tetragonal TiRu$_{2}$Al (space group No. 123)
functional: LDA
remark: without LO-TO splitting
highest optical phonon frequency at Γ: 374 cm⁻¹

trigonal selenium, -2.4% biaxial strain in the (0001) plane
functional: r²SCAN+rVV10
remark: without LO-TO splitting
highest optical phonon frequency at Γ: 222 cm⁻¹
expt.: unstrained Se (trigonal, P3121): highest zone-centre phonon = 237 cm⁻¹ (A1 mode, Raman scattering)

orthorhombic MgCd$_{2}$Se$_{3}$ (space group No. 36)
functional: PBEsol
remark: without LO-TO splitting
highest optical phonon frequency at Γ: 289 cm⁻¹

cubic Pd$_{2}$ZnBi (space group No. 225)
functional: PBEsol
remark: without LO-TO splitting
highest optical phonon frequency at Γ: 125 cm⁻¹

monoclinic MgCdZn$_{2}$S$_{4}$ (space group No. 6)
functional: MACE-MPA-0+D3(BJ) (machine-learned potential)
remark: without LO-TO splitting
highest optical phonon frequency at Γ: 346 cm⁻¹

cubic carbon (space group No. 227)
functional: LDA
remark: without LO-TO splitting
highest optical phonon frequency at Γ: 1325 cm⁻¹
expt.: highest zone-centre phonon = 1331 cm⁻¹ (diamond, Raman)

cubic zirconium oxysulfide (space group No. 216)
functional: MACE-MPA-0 (machine-learned potential)
remark: without LO-TO splitting
highest optical phonon frequency at Γ: 368 cm⁻¹

IrCo3Si8 (space group Cmmm)
functional: SevenNet-0 (machine-learned potential)
remark: without LO-TO splitting
highest optical phonon frequency at Γ: 380 cm⁻¹

tetragonal Mn$_{3}$Ru$_{3}$In$_{2}$C$_{2}$ (space group No. 99)
functional: MACE-MPA-0 (machine-learned potential)
remark: without LO-TO splitting
highest optical phonon frequency at Γ: 529 cm⁻¹

alpha-gallium oxide (space group No. 167)
functional: PBEsol
remark: without LO-TO splitting
highest optical phonon frequency at Γ: 669 cm⁻¹
expt.: Ga2O3 (corundum, R-3c): highest zone-centre phonon = 686.7 cm⁻¹ (film, Raman scattering)

tetragonal Ga$_{2}$AlPAs$_{2}$ (space group No. 119)
functional: PET-OMAD-S (machine-learned potential)
remark: without LO-TO splitting
highest optical phonon frequency at Γ: 377 cm⁻¹

tetragonal CsLaSb$_{2}$O$_{7}$ (space group No. 123)
functional: SevenNet-l3i5 (machine-learned potential)
remark: without LO-TO splitting
highest optical phonon frequency at Γ: 804 cm⁻¹